* PdS2U (P21/c): HSE06 calculated minimum vertical gap between the valence and conduction bands 1.19 eV
* In4GaN5 (Cmc21): r²SCAN calculated minimum vertical gap between the valence and conduction bands 0.39 eV [experiment: Ga0.2In0.8N (alloy, P63mc): band gap 0.98 eV (film, 10 K, photoluminescence)]